Simulation summary

ordered Hg<sub>0.2</sub>Zn<sub>0.8</sub>S<sub>0.2</sub>Te<sub>0.7</sub>Se<sub>0.1</sub> (space group C2) by LDA => volume 25.6 Å³ per atom
KIn<sub>2</sub>F<sub>7</sub> (space group Cmmm) by HSE => volume 15.3 Å³ per atom; vs measured: KIn2F7 (P21/m): volume = 14.44 Å³/atom (diffraction)
HfTiNbN<sub>3</sub> (space group P3m1) by SevenNet-0 (machine-learned potential) => volume 10.8 Å³ per atom
D019 WIr<sub>3</sub> (space group P6<sub>3</sub>/mmc) by PET-OMAD-S (machine-learned potential) => volume 14.3 Å³ per atom; vs measured: volume = 14.35 Å³/atom (diffraction)
Hg<sub>2</sub>ZnSe<sub>3</sub> (space group P3m1) by PET-MAD-S 1.6 (machine-learned potential) => volume 27.3 Å³ per atom
Zr<sub>2</sub>N<sub>2</sub>O (space group I4/mmm) by r2SCAN+D3(BJ)-ATM => volume 17.7 Å³ per atom
Ti3Ir2Zn3 (space group P-62m) by GGA-PBEsol => volume 15.3 Å³ per atom
Sc<sub>3</sub>RuCoGa<sub>4</sub> (space group P-6) by optPBE-vdW => volume 16.7 Å³ per atom
BaSrHfS<sub>4</sub> (space group I4mm) by r²SCAN => volume 26.6 Å³ per atom
ordered Zn<sub>0.2</sub>Cd<sub>0.8</sub>Se<sub>0.2</sub>S<sub>0.2</sub>Te<sub>0.6</sub> (space group Cm) by r²SCAN => volume 30.3 Å³ per atom
WMo4NbCN5 (space group No. 6) by HSE => volume 10.1 Å³ per atom
ScRhCu2 (space group I4/mmm) by GGA-PBEsol => volume 13.7 Å³ per atom
Mg<sub>2</sub>MnIBr<sub>5</sub> (space group Cm) by SCAN+rVV10 => volume 28.0 Å³ per atom
V<sub>4</sub>AlB<sub>5</sub> (space group Amm2) by r²SCAN => volume 9.5 Å³ per atom
Cs4Ac3YTe8 (space group C2/m) by MACE-MPA-0 (machine-learned potential) => volume 45.2 Å³ per atom
CdTe (space group Pbca) by MACE-MPA-0 (machine-learned potential) => volume 38.6 Å³ per atom; vs measured: CdTe (F-43m): volume = 34.01 Å³/atom (diffraction)
Li<sub>2</sub>CuSn<sub>2</sub> (space group I4<sub>1</sub>/amd) by r²SCAN => volume 18.8 Å³ per atom
Ag2Ga (space group P2/m) by MS0 => volume 16.4 Å³ per atom
ZrMo3Hf2Ta2C4N4 (space group C2/m) by r²SCAN => volume 11.2 Å³ per atom
Ni<sub>2</sub>AuGa (space group Pmma) by r²SCAN => volume 12.9 Å³ per atom
Sr2SnRuO6 (space group C2/m) by GGA-PBEsol => volume 12.7 Å³ per atom
BaZnSeS (space group P2/m) by MACE-MPA-0 (machine-learned potential) => volume 34.9 Å³ per atom
BC<sub>2</sub>V<sub>6</sub> (space group R-3) by r2SCAN-L => volume 11.0 Å³ per atom
V<sub>6</sub>CrOs<sub>5</sub> (space group Immm) by r²SCAN => volume 13.3 Å³ per atom